## AgCu$_{2}$Au (space group P3m1, No. 156), at the lattice parameters of AgCu$_{2}$In
vdW-DF-cx results
remark: doubtful
electronic density of states near the Fermi level (within about 0.2 eV): 0.294 states/eV per atom

## IrCuAl2 (space group P3m1)
PBE results
electronic density of states near the Fermi level (within about 0.2 eV): 0.412 states/eV per atom
Fermi-surface average of v$_{F}$: 6.430 10⁵ m/s

## MoVS$_{4}$ (space group P-6m2, No. 187)
rev-vdW-DF2 results
electronic density of states near the Fermi level (within about 0.2 eV): 0.344 states/eV per atom
spin polarization near the Fermi level: -32.87 %
maximum local spin moment: 0.648 μB

## NiO (nickel oxide) (space group F-43m, No. 216)
PBE results
electronic density of states near the Fermi level (within about 0.2 eV): 0.764 states/eV per atom
Fermi-surface average of v$_{F}$: 2.206 10⁵ m/s
spin polarization near the Fermi level: -87.29 %
maximum local spin moment: 1.550 μB
measured: NiO (rocksalt (cubic), antiferromagnetic, Fm-3m): ordered moment 1.77 μB (for Ni)

## ordered VSi$_{0.5}$Ge$_{1.5}$ (space group Amm2, No. 38)
PBE+SOC results
electronic density of states near the Fermi level (within about 0.2 eV): 0.449 states/eV per atom

## rock salt lanthanum arsenide (space group Fm-3m, No. 225)
vdW-DF-cx results
remark: doubtful
electronic density of states near the Fermi level (within about 0.2 eV): 0.111 states/eV per atom

## B11 TiAg (space group P4/nmm), +1.5% uniaxial strain along [100], other dimensions held
PBE results
electronic density of states near the Fermi level (within about 0.2 eV): 0.443 states/eV per atom
Fermi-surface average of v$_{F}$: 4.156 10⁵ m/s

## Sn3SiC2 (space group P3m1)
r²SCAN+rVV10 results
electronic density of states near the Fermi level (within about 0.2 eV): 0.269 states/eV per atom

## TiNbRu2 (space group P4/mmm), +2% biaxial strain in the (001) plane
WC results
electronic density of states near the Fermi level (within about 0.2 eV): 0.918 states/eV per atom
Fermi-surface average of v$_{F}$: 3.489 10⁵ m/s

## BiSn (space group Fm-3m), +2% uniaxial strain along [110]
PW91 results
remark: doubtful: the k-mesh, or the interpolation on it, may be too coarse
electronic density of states near the Fermi level (within about 0.2 eV): 0.633 states/eV per atom
Fermi-surface average of v$_{F}$: 12.35 10⁵ m/s

## GaB$_{3}$P$_{4}$ (space group Imm2, No. 44), under 3 GPa pressure
GFN1-xTB (tight binding) results
electronic density of states near the Fermi level (within about 0.2 eV): 0.120 states/eV per atom

## BiFe2SbO6 (space group Cm), -1% biaxial strain in the (100) plane
PBE results
remark: doubtful
electronic density of states near the Fermi level (within about 0.2 eV): 0.144 states/eV per atom
spin polarization near the Fermi level: -15.41 %

## MgFeO$_{3}$ (space group R-3, No. 148), uniaxial strain ∥ [0001]: -1%
PBEsol results
electronic density of states near the Fermi level (within about 0.2 eV): 0.553 states/eV per atom
spin polarization near the Fermi level: -100 %
maximum local spin moment: 1.581 μB
total energy per atom referenced to zero strain: 0.615 meV atom⁻¹
uniaxial tensile stress (negative in compression): -2.085 GPa

## ordered NiGe$_{0.25}$Si$_{0.75}$ (space group Pm, No. 6), uniaxial strain ∥ [001]: -0.75%
PBEsol results
electronic density of states near the Fermi level (within about 0.2 eV): 0.258 states/eV per atom

## SnMgS$_{2}$ (space group P4/mmm, No. 123)
rVV10 results
electronic density of states near the Fermi level (within about 0.2 eV): 0.058 states/eV per atom

## ordered Ta$_{0.2}$Nb$_{0.8}$P (space group C2/m, No. 12)
revPBE results
electronic density of states near the Fermi level (within about 0.2 eV): 0.596 states/eV per atom

## WReS$_{2}$Se$_{2}$ (space group P-6m2, No. 187)
LDA results
electronic density of states near the Fermi level (within about 0.2 eV): 0.499 states/eV per atom

## OsFeNi6 (space group C2/m), +3% biaxial strain in the (001) plane, other dimensions held
PBE results
electronic density of states near the Fermi level (within about 0.2 eV): 1.245 states/eV per atom
spin polarization near the Fermi level: -17.79 %
maximum local spin moment: 3.024 μB
total energy per atom referenced to zero strain: 29.47 meV atom⁻¹
⟨σ$_{∥}$⟩ (tension positive): 12.66 GPa

## Fe$_{2}$Co$_{3}$Cu$_{3}$ (space group P4mm, No. 99), +1.2% (001) biaxial strain
LDA results
electronic density of states near the Fermi level (within about 0.2 eV): 0.825 states/eV per atom
spin polarization near the Fermi level: -56.10 %
maximum local spin moment: 2.735 μB

## Ta2AsP (space group Imm2)
PBE results
remark: doubtful: the k-mesh, or the interpolation on it, may be too coarse
electronic density of states near the Fermi level (within about 0.2 eV): 0.128 states/eV per atom

## NaBiTe2 (space group P4/mmm)
LAK results
remark: doubtful
electronic density of states near the Fermi level (within about 0.2 eV): 0.177 states/eV per atom

## Mn6IrFeN2 (space group Fm-3m), -2.4% biaxial strain in the (001) plane
PBE results
remark: doubtful
electronic density of states near the Fermi level (within about 0.2 eV): 1.270 states/eV per atom
total energy per atom referenced to zero strain: 26.41 meV atom⁻¹

## NbN (niobium nitride) (space group Fm-3m, No. 225)
LDA results
electronic density of states near the Fermi level (within about 0.2 eV): 0.481 states/eV per atom

## ZrCl$_{3}$ (zirconium trichloride) (space group P6$_{3}$/mcm, No. 193), +1.6% (0001) biaxial strain
rev-vdW-DF2 results
remark: doubtful: the k-points may have missed a band edge, or a crossing of bands
electronic density of states near the Fermi level (within about 0.2 eV): 0.259 states/eV per atom